DFT results

Task: estimate the B3LYP result for wolframite-type MgMoO4.
Answer: unit-cell parameter a 4.714 angstrom, unit-cell parameter b 5.760 angstrom, c lattice constant 4.913 angstrom and beta 90.13 °

Q: What does HSE06 give for BKO2 (#167)?
A: The V/N is 14.4 Å³ per atom.
Experimentally, it has a volume of 14.37 Å³/atom (diffraction).